In experiments on CsAg5Te3 (P42/mnm), the volume is 27.51 Å³/atom (diffraction). When CsAg5Te3 in No. 136 is calculated with rVV10, the volume is 28.3 Å³ per atom.
In experiments on K2Mn(SO4)2·2H2O (P-1), the volume is 11.94 Å³/atom (diffraction). We ran rVV10 on K2Mn(SO4)2·2H2O in No. 2 and found that its volume is 11.8 Å³ per atom.